formula	space group	system	functional	remark	result	experiment
As1 Se2	-	sheet	LDA	-	calculated max. energy gap near EF 0.820 eV; calculated ε(lowest unoccupied) − ε(highest occupied) 0.820 eV	-
tetragonal Cl2 K1 Tl1	P4/mmm, no. 123	-	r²SCAN	-	calculated max. energy gap near EF 2.596 eV; calculated ε(lowest unoccupied) − ε(highest occupied) 2.596 eV	-
monoclinic Mg1 Se1 Te7 Zn7	Cm, no. 8	-	B3PW91	-	calculated max. energy gap near EF 2.583 eV; calculated ε(lowest unoccupied) − ε(highest occupied) 2.583 eV	-
15R-ZnS	-	carbon at the sulfur position (site 4 of 5), dopant: C, 20%	PBEsol+SOC	-	calculated max. energy gap near EF 0.986 eV; calculated ε(lowest unoccupied) − ε(highest occupied) 0.000 eV	undoped ZnS (zincblende, F-43m): band gap = 3.54 eV (300 K, direct)
orthorhombic As3 Rb2	Fmmm, no. 69	neutral interstitial arsenic, 30-atom supercell	GGA-PBEsol	-	calculated max. energy gap near EF 0.502 eV; calculated ε(lowest unoccupied) − ε(highest occupied) 0.000 eV	-
cinnabar-type HgO	-	-	r²SCAN+D3(BJ)-ATM	-	calculated max. energy gap near EF 1.670 eV; calculated ε(lowest unoccupied) − ε(highest occupied) 1.670 eV	HgO (Pnma): band gap = 1.9 eV (powder)
Ag2In2S3Te	C2	P substituting for S (site 2 of 2), 1 in 12	HSE	-	calculated max. energy gap near EF 0.754 eV; calculated ε(lowest unoccupied) − ε(highest occupied) 0.754 eV; total spin magnetic moment of the cell 1 μB; largest on-site spin moment 0.350 μB	-
trigonal Al4 As1 P1 Sb2	P3m1, no. 156	indium at the aluminum position (next to 1 As and 3 Sb), substitution level 1/36	HISS	-	calculated max. energy gap near EF 1.312 eV; calculated ε(lowest unoccupied) − ε(highest occupied) 1.312 eV	-
monoclinic Mg1 O7 Zn6	Cm, no. 8	neutral oxygen vacancy (site 2 of 7), 28-atom supercell	M06-2X	-	calculated max. energy gap near EF 5.020 eV; calculated ε(lowest unoccupied) − ε(highest occupied) 5.020 eV	-
triclinic Cl1 Hg2 O1	P-1, no. 2	-	HISS	-	calculated max. energy gap near EF 3.319 eV; calculated ε(lowest unoccupied) − ε(highest occupied) 3.319 eV	-
Ga7P4As3	Cm	neutral Ga vacancy (site 6 of 7), 42-atom cell	r²SCAN+D3(BJ)	doubtful: the moment doesn't fit the electron count, so bands are partly filled on this k-mesh	calculated max. energy gap near EF 0.797 eV; calculated ε(lowest unoccupied) − ε(highest occupied) 0.000 eV	-
NaLi2H3N2	Pm	C substituting for N (4-fold site), 1 in 8	HSE	-	calculated max. energy gap near EF 1.711 eV; calculated ε(lowest unoccupied) − ε(highest occupied) 1.711 eV; total spin magnetic moment of the cell 1 μB; largest on-site spin moment 0.196 μB	-
ScInN2	Pm	Si substituting for In (site 1 of 3), 1 in 6	r²SCAN	-	calculated max. energy gap near EF 1.800 eV; calculated ε(lowest unoccupied) − ε(highest occupied) 0.000 eV	-
tetragonal O4 Pt1 Sn1	I41md, no. 109	sulfur at the oxygen position (next to 1 Pt and 2 Sn), substitution level 1/16	HSE	-	calculated max. energy gap near EF 2.128 eV; calculated ε(lowest unoccupied) − ε(highest occupied) 2.128 eV	-
monoclinic Cd1 Cu2 S2 Si1 Te2	C2, no. 5	-	GGA-PBEsol	-	calculated max. energy gap near EF 0.597 eV; calculated ε(lowest unoccupied) − ε(highest occupied) 0.597 eV	-
TlCu2InCl6	R-3	Ti substituting for In, 1 in 4	HSE	doubtful	calculated max. energy gap near EF 2.447 eV	-